Calculated properties

According to PET-MAD-S 1.6 (machine-learned potential), Zn2GaPN4 (I-4, tetragonal) has a volume of 11 Å^3/atom.

According to PET-MAD-S 1.6 (machine-learned potential), 3R-copper indium oxide has a volume of 14 Å^3/atom. When it is measured, the volume is 13.60 Å³/atom (diffraction).

According to r2SCAN meta-GGA, antiperovskite Co3InN has a volume of 11 Å^3/atom.

According to DFT (PBEsol), Hf2ZrSiO8 (I-42m, tetragonal) has a volume of 10 Å^3/atom.

At the DFT-LDA level, C2F6S (P2_1/m, monoclinic) shows a volume of 12 Å^3/atom.

At the vdW-DF-C09 level, GaSb (R-3m) shows a volume of 30 Å^3/atom.

At the PBEsol+U level, YVS4 (I4_1/a, tetragonal) shows a volume of 21 Å^3/atom.

At the GFN1-xTB (tight binding) level, h-boron nitride (P6_3/mmc, hexagonal) shows a volume of 9 Å^3/atom. In experiments on it, the volume is 9.04 Å³/atom (diffraction).

According to r2SCAN meta-GGA, KInO2 (P6_3/mmc, hexagonal) (biaxially strained by +1% in the (11-20) plane) has a volume of 15 Å^3/atom.

At the DFT-LDA level, Ta4AuC2S (P-6m2, hexagonal) shows a volume of 14 Å^3/atom.

At the rVV10 level, PbZnSSe (P63mc) (at 1 GPa) shows a volume of 26 Å^3/atom.

According to r²SCAN+D3(BJ)+SOC, Mg3STe2 (Imm2, orthorhombic) has a volume of 29 Å^3/atom.

According to BEEF-vdW, Ta5VCN5 (P3m1, trigonal) has a volume of 11 Å^3/atom.

At the r²SCAN+rVV10 level, Hf2TiPt9 (P-3m1, trigonal) shows a volume of 16 Å^3/atom.

At the HSE06 hybrid DFT level, HgPbSe2 (P-4m2, tetragonal) (biaxially strained by +3% in the (110) plane) shows a volume of 35 Å^3/atom.

According to TM, MgAlIn2 (I-4m2) (+3% biaxial strain in the (001) plane) has a volume of 22 Å^3/atom.

At the HSE12s level, Ca4LaYN4 (P2/m, monoclinic) shows a volume of 21 Å^3/atom.

At the r2SCAN meta-GGA level, HfTaNb4N6 (P-6m2, hexagonal) shows a volume of 11 Å^3/atom.

At the optPBE-vdW level, KNa2AsS4 (I-42m) shows a volume of 26 Å^3/atom.

According to r2SCAN meta-GGA, HfTiZrSn (P4mm, tetragonal) has a volume of 21 Å^3/atom.

According to PET-OMat-S (machine-learned potential), AlZn3 (R-3m) (+1.5% biaxial strain in the (0001) plane) has a volume of 16 Å^3/atom.

At the PET-OMat-S (machine-learned potential) level, Hf2ScMn3Ge3 (Amm2, orthorhombic) shows a volume of 16 Å^3/atom.

At the DFT (PBEsol) level, chalcopyrite copper thiogallate shows a volume of 18 Å^3/atom. In the lab, it shows a volume of 18.72 Å³/atom (diffraction).

At the DFT (PBEsol) level, LaBiO2S (I4mm, tetragonal) shows a volume of 18 Å^3/atom.

At the r2SCAN meta-GGA level, TaNb2MoP4 (P3m1, trigonal) shows a volume of 16 Å^3/atom.

At the HISS level, copper zinc tin sulphide (I-4, tetragonal) (biaxially strained by +1.2% in the (001) plane) shows a volume of 20 Å^3/atom. When unstrained Cu2ZnSnS4 (I-4) is measured, the volume is 20.02 Å³/atom (293 K, diffraction).

At the optB86b-vdW level, YC8 (P6/mmm, hexagonal) shows a volume of 10 Å^3/atom.

According to DFT (PBEsol), Nb4C2PS (P-6m2) has a volume of 13 Å^3/atom.

At the DFT-LDA level, ordered GeS0.75Te0.25 (C2/m, monoclinic) shows a volume of 21 Å^3/atom.

According to r2SCAN meta-GGA, SnPb2S2I2 (C2/m, monoclinic) has a volume of 35 Å^3/atom.

According to DFT (PBEsol), Sr2Sc2O5 (C2/m) has a volume of 14 Å^3/atom.

At the MS-PBEl level, tetragonal platinous sulfide shows a volume of 19 Å^3/atom. When it is measured, the volume is 18.36 Å³/atom (diffraction).